DFT results

Calculations on triclinic Ge$_7$Si$_5$Sn$_2$ [P1] with evGW@r2SCAN yield a theoretical widest gap near the Fermi level of 0.878 eV and a theoretical gap between filled and empty levels of 0.878 eV.
Calculations on the Ca$_{i}^{×}$ defect in rhombohedral CaIn$_2$O$_6$Sn [R3] (supercell of 30 atoms) with GW (G₀W₀@HSE06) (remark: doubtful) yield a theoretical widest gap near the Fermi level of 1.694 eV.
Calculations on MgSiO3 post-perovskite [Cmcm] with HSE06 yield a theoretical widest gap near the Fermi level of 6.919 eV and a theoretical gap between filled and empty levels of 6.919 eV. Experimentally, MgSiO3 (enstatite, Pbca) has a band gap of 8.8 eV (300 K, normal-incidence specular reflectance).
With optPBE-vdW, we obtain for the Cl$_{Se}$ defect in tetragonal CuGaMg$_2$Se$_4$ [I-42m] (1/20 substitution) a theoretical widest gap near the Fermi level of 0.646 eV and a theoretical gap between filled and empty levels of 0.000 eV.
Calculations on orthorhombic cadmium diphosphide [Pna2$_1$] with r2SCAN+D3(BJ)-ATM yield a theoretical widest gap near the Fermi level of 1.623 eV and a theoretical gap between filled and empty levels of 1.623 eV. When CdP2 (phase not stated) is measured, the band gap is 2.02 eV.
With r2SCAN, we obtain for the Ru$_{V}$ defect (site 2 of 3) in monoclinic BaO$_8$V$_3$ [P2$_1$/m] (1/12 substitution) (remark: doubtful) a theoretical widest gap near the Fermi level of 0.739 eV and a theoretical gap between filled and empty levels of 0.261 eV.
With M06, we obtain for fluorite calcium difluoride a theoretical widest gap near the Fermi level of 9.245 eV and a theoretical gap between filled and empty levels of 9.245 eV. In experiments on it, the band gap is 12.2 eV (fluorite, low temperature).
Calculations on Ca3Sb2S4Te2 [R-3m] with HSE06+D3(BJ) yield a theoretical widest gap near the Fermi level of 1.392 eV and a theoretical gap between filled and empty levels of 1.392 eV.
Calculations on the Te$_{S}$ defect (site 5 of 5) in triclinic Cd$_6$S$_5$Se [P1] (1/10 substitution) with PBEsol0 yield a theoretical widest gap near the Fermi level of 2.432 eV and a theoretical gap between filled and empty levels of 2.432 eV.
With SOGGA11-X, we obtain for trigonal PtS$_8$SnTi$_2$ [P3m1] a theoretical widest gap near the Fermi level of 2.610 eV and a theoretical gap between filled and empty levels of 2.610 eV.
Calculations on a neutral Ar interstitial in BaH2O7Br2 [C2/c] (24-atom cell) with r2SCAN yield a theoretical widest gap near the Fermi level of 4.669 eV and a theoretical gap between filled and empty levels of 4.669 eV.
With B3LYP, we obtain for the v$_{Se}^{×}$ defect (site 2 of 3) in monoclinic CsKSe$_5$ [Cm] (supercell of 28 atoms) a theoretical widest gap near the Fermi level of 2.014 eV and a theoretical gap between filled and empty levels of 2.014 eV.
With DD-r2SCANH, we obtain for the v$_{As}^{×}$ defect (site 2 of 2) in orthorhombic As$_3$Rb$_2$ [Fmmm] (supercell of 30 atoms) (remark: doubtful) a theoretical widest gap near the Fermi level of 0.834 eV.
Calculations on As substituting for N in La5NO2S4 [P-1] (1 in 4) with HSE06 yield a theoretical widest gap near the Fermi level of 1.842 eV and a theoretical gap between filled and empty levels of 1.842 eV.
With RS-DDH, we obtain for the As$_{N}$ defect in tetragonal NNbO$_2$Sr [P4mm] (1/8 substitution) a theoretical widest gap near the Fermi level of 2.487 eV and a theoretical gap between filled and empty levels of 2.487 eV. Experimentally, undoped NNbO2Sr (alloy, I4/mcm) has a band gap of 1.9 eV (optical absorption edge).
With MS0, we obtain for rhombohedral ordered Ga$_{0.5}$Al$_{0.5}$Sb [R3m] a theoretical widest gap near the Fermi level of 0.679 eV and a theoretical gap between filled and empty levels of 0.679 eV.
With PBE0, we obtain for rhombohedral As$_2$Ga$_3$Sb [R3] a theoretical widest gap near the Fermi level of 1.135 eV and a theoretical gap between filled and empty levels of 1.135 eV.
With DSH, we obtain for tetragonal perovskite barium titanium oxide a theoretical widest gap near the Fermi level of 4.378 eV and a theoretical gap between filled and empty levels of 4.378 eV. In the lab, it shows a band gap of 3.3 eV (tetragonal).
With PBEsol+D3(BJ), we obtain for Zn substituting for Al (site 4 of 4) in InAl2P3 [P3m1] (1 in 16) a theoretical widest gap near the Fermi level of 1.197 eV and a theoretical gap between filled and empty levels of 0.000 eV.
With HSE06, we obtain for orthorhombic Ag$_2$GeMgS$_4$ [Pmn2$_1$] a theoretical widest gap near the Fermi level of 2.220 eV and a theoretical gap between filled and empty levels of 2.220 eV.
With HSE06, we obtain for rhombohedral ClCsF$_2$ [R-3m] a theoretical widest gap near the Fermi level of 5.604 eV and a theoretical gap between filled and empty levels of 5.604 eV.
Calculations on the Rh$_{Si}$ defect in hexagonal Bi$_2$O$_9$Si$_3$ [P6$_3$/m] (1/6 substitution) with PBEsol yield a theoretical widest gap near the Fermi level of 0.535 eV and a theoretical gap between filled and empty levels of 0.535 eV.
Calculations on hexagonal AuK$_5$P$_2$ [P6$_3$/mmc] with B3LYP yield a theoretical widest gap near the Fermi level of 1.577 eV and a theoretical gap between filled and empty levels of 1.577 eV.
Calculations on the As$_{Se}$ defect (next to 3 Pt) in monoclinic Pt$_2$S$_2$Se$_4$Sn [C2/m] (1/12 substitution) with HSE06 yield a theoretical widest gap near the Fermi level of 0.450 eV and a theoretical gap between filled and empty levels of 0.000 eV.
Calculations on the Pt$_{Hf}$ defect in 1T-hafnium(IV) selenide [P-3m1] (1/9 substitution) with r2SCAN+rVV10 yield a theoretical widest gap near the Fermi level of 0.832 eV and a theoretical gap between filled and empty levels of 0.832 eV. As measured, undoped HfSe2 (CdI2 type, P-3m1) has a band gap of 1.13 eV (indirect, optical absorption).
Calculations on Rb substituting for Ba in BaZnP2O7 [P-1] (1 in 4) with r2SCAN yield a theoretical widest gap near the Fermi level of 5.198 eV and a theoretical gap between filled and empty levels of 0.000 eV.
With LDA, we obtain for monoclinic Al$_4$As$_8$GaIn$_3$ [Cm] a theoretical widest gap near the Fermi level of 0.494 eV and a theoretical gap between filled and empty levels of 0.494 eV.
With r2SCAN+rVV10, we obtain for the Bi$_{Se}$ defect (site 1 of 3) in rhombohedral Be$_2$S$_4$Se$_3$Zn$_5$ [R3m] (1/9 substitution) (remark: doubtful: the moment doesn't fit the electron count, so bands are partly filled on this k-mesh) a theoretical widest gap near the Fermi level of 1.021 eV and a theoretical gap between filled and empty levels of 0.000 eV.
Calculations on the S$_{O}$ defect in rhombohedral B$_2$MnO$_6$Sr [R-3] (1/24 substitution) with HISS yield a theoretical widest gap near the Fermi level of 3.114 eV, a theoretical gap between filled and empty levels of 3.114 eV, a net spin moment of the cell of 12 μB and a largest spin moment on one atom of 2.890 μB.
Calculations on the Be$_{C}$ defect in monoclinic silver(I) carbonate (1/6 substitution) with HSE06 yield a theoretical widest gap near the Fermi level of 1.354 eV and a theoretical gap between filled and empty levels of 0.337 eV. As measured, undoped Ag2CO3 (monoclinic, P21/m) has a band gap of 2.5 eV.
Calculations on a vanadium substitutional on Ag (site 1 of 2) in orthorhombic Ag$_3$PSe$_4$ [Pmn2$_1$] (16.7% V doping) with r2SCAN yield a theoretical widest gap near the Fermi level of 0.213 eV and a theoretical gap between filled and empty levels of 0.213 eV.
With PBEsol, we obtain for Ag substituting for Cd in Cs2MgCdP2 [P-4m2] (1 in 8) a theoretical widest gap near the Fermi level of 0.847 eV and a theoretical gap between filled and empty levels of 0.000 eV.